Calculated properties

HfPtS8TiZr (space group P2/m, no. 10)
functional: SCAN
strong optical absorption onset E_onset at 10 μm⁻¹: 1.547 eV
R at 589 nm: 42.04 %
index of refraction at 589 nm: 3.866
imaginary part of the refractive index at 589 nm: 1.732
index of refraction at 193 nm: 1.904
imaginary part of the refractive index at 193 nm: 1.698

AgCu3Ni (space group Cm, no. 8)
functional: optB88-vdW
electronic density of states near the Fermi level (within about 0.2 eV): 0.431 states/eV per atom

Pb3Ge2Sn (space group I-4m2)
functional: LAK
electronic density of states near the Fermi level (within about 0.2 eV): 0.200 states/eV per atom

2H-CGe, under biaxial strain of -1.5% in the (0001) plane
functional: GW (G0W0 from PBE)
theoretical E_g^dir: 4.405 eV

AsBiTl2 (space group I-42d, no. 122), under biaxial strain of -1.2% in the (110) plane
functional: SG4
theoretical energy gap: 0.00 eV

1T-ZrSe2 (space group P-3m1)
functional: r²SCAN+D3(BJ)
volume: 25.5 Å³ per atom

Ba2Cu3P3 (space group Immm)
functional: r²SCAN
ρ_calc: 5.761 g/cm³
average nearest-neighbor distance: 2.625 Å
lattice constant a: 4.167 Å
b: 4.451 Å
c-axis lattice parameter: 34.70 Å
average distance from the Cu site to its first coordination shell: 2.509 Å

AgSbTe2 (space group Cmmm, no. 65)
functional: r²SCAN
electronic density of states near the Fermi level (within about 0.2 eV): 0.393 states/eV per atom

AgAuZr6 (space group Pm-3, no. 200), constrained to the Ti6AgAu lattice
functional: r²SCAN
average nearest-neighbor distance: 2.627 Å
average of the 14 shortest interatomic distances from the Zr site: 2.966 Å

Cd2S3SeSn2 (space group P4/mmm, no. 123)
functional: PBEsol
formation enthalpy: -0.45 eV per atom

O12Sc6W (space group R-3, no. 148), [1-100] axis strained uniaxially by -1%
functional: HSE06
c-axis lattice parameter: 8.756 Å
ρ_calc: 4.978 g/cm³
average nearest-neighbor distance: 1.991 Å
shortest O–neighbor distance in the first coordination shell: 1.909 Å
first-shell O bond distance (max.): 2.220 Å
average transverse strain: 0.329 %
observed: unstrained O12Sc6W (R-3): a = 9.326, c = 8.826 Å (diffraction)

CrFe3Nb2 (space group P63/mmc, no. 194), [0001] axis strained uniaxially by +1.2%
functional: PBEsol
net magnetic moment μ: 0.30 μB per atom

Co8Nb2TaTi (space group P3m1, no. 156)
functional: MACE-MPA-0 (machine-learned potential)
lowest zone-center optical phonon frequency (negative if imaginary): 76.18 cm-1

RuCuAl2 (space group P4/mmm)
functional: optB86b-vdW+SOC
theoretical energy gap: 0.00 eV

Ni2AuCuIn2 (space group P-6m2)
functional: r²SCAN+rVV10
formation enthalpy: 0.06 eV per atom

Ca6HfS8 (space group Fm-3m, no. 225), +3% strain along [111], no Poisson relaxation
functional: HSE06
average nearest-neighbor distance: 2.724 Å
shortest S–neighbor distance in the first coordination shell: 2.577 Å
first-shell S bond distance (max.): 2.883 Å